DFT results

vdW-DF run on CuO (space group P42/mmc), on the lattice of AgO (remark: without LO-TO splitting) finished: ω_max(Γ) = 302 cm^-1 [lab value: unstrained CuO (monoclinic tenorite, C2/c): highest zone-centre phonon 633.5 cm⁻¹ (powder, in situ Raman)]
PBEsol run on As2 Nb1 O10 Ta1 (space group Amm2, orthorhombic) (remark: without LO-TO splitting) finished: ω_max(Γ) = 984 cm^-1
HSEsol run on Ga1 K1 S3 Se1 Si1 (space group P1, triclinic) (remark: without LO-TO splitting) finished: ω_max(Γ) = 534 cm^-1
CHGNet 0.3.0 (machine-learned potential) run on Fe3 V1 (space group Pm-3m, cubic), +0.5% axial strain in the [111] direction (remark: without LO-TO splitting) finished: ω_max(Γ) = 257 cm^-1